Simulation summary

GW (G0W0@PBE) predicts that N1 Sc1 [P6_3/mmc] (+0.75% (0001) biaxial strain) has a calculated smallest direct gap of 2.138 eV. Experiment gives unstrained N1 Sc1 (rock-salt, Fm-3m) a smallest direct gap of 2.1 eV. HSE06 predicts that BN [P-6m2] (+2% biaxial strain in the (0001) plane) has a calculated smallest direct gap of 5.670 eV. In the lab, BN (hexagonal (h-BN), P63/mmc) shows a smallest direct gap of 6.45 eV (film, doped, 300 K, photocurrent excitation spectroscopy). B3LYP predicts that cubic perovskite BaTiO3 (-1% (001) biaxial strain) has a calculated smallest direct gap of 3.443 eV. Experimentally, unstrained BaTiO3 (Pm-3m) has a band gap of 3.41 eV (thermal gap from high-temperature equilibrium conductivity (above 600 C), conductivity minimum vs PO2). HSE06@PBE predicts that kalsilite (KAlSiO4) [P63] (+2% biaxial strain in the (0001) plane) has a calculated smallest direct gap of 6.223 eV.